DFT results

Within GGA-PBEsol, BaSrBi3Sb3 (P-4m2) is found to have a formation energy of -0.5 eV/atom.
Within PET-OMAD-S (machine-learned potential), TiW<sub>3</sub> (Cmmm) is found to have a formation energy of 0.0 eV/atom.
A nanosheet of AlNbAs<sub>2</sub>Br<sub>2</sub> (Pm) (1L) was studied in WC (remark: doubtful: it includes the strain energy of another functional's geometry), where its formation energy equals -0.4 eV/atom.
Within WC, SnGeSi<sub>4</sub> (Imm2) (remark: doubtful: it includes the strain energy of another functional's geometry) is found to have a formation energy of 0.1 eV/atom.
HfWO4 (Pc) was studied in GGA-PBE, where its formation energy equals -2.5 eV/atom.
Within PET-OMAD-S (machine-learned potential), ordered In<sub>0.4</sub>Al<sub>0.4</sub>Ga<sub>0.2</sub>As<sub>0.8</sub>Sb<sub>0.2</sub> (Cm) is found to have a formation energy of -0.2 eV/atom.
In the lab, ZrN (Fm-3m) shows a formation enthalpy of -87 kcal/mol, or -1.89 eV/atom (298 K). Within GGA-PBEsol, rocksalt ZrN is found to have a formation energy of -2.0 eV/atom.
Within MACE-MPA-0 (machine-learned potential), ordered AlP<sub>0.25</sub>As<sub>0.5</sub>Sb<sub>0.25</sub> (Pmm2) is found to have a formation energy of -0.4 eV/atom.
TlAlPAs (Pm) was studied in GGA-PBE, where its formation energy equals -0.2 eV/atom.
Within GGA-PBE, ordered Mg<sub>0.5</sub>Cd<sub>0.25</sub>Zn<sub>0.25</sub>O (R-3m) (remark: doubtful: it includes the strain energy of another functional's geometry) is found to have a formation energy of -1.9 eV/atom.
When LaGa2 (P6/mmm) is measured, the formation enthalpy is -208 kJ/mol (give or take 0.025, by direct synthesis calorimetry). LaGa<sub>2</sub> (P6/mmm) was studied in GGA-PBE, where its formation energy equals -0.7 eV/atom.
A nanosheet of SnCuO<sub>2</sub> (P4mm) (1L) was studied in PBE+D3(BJ), where its formation energy equals -0.7 eV/atom.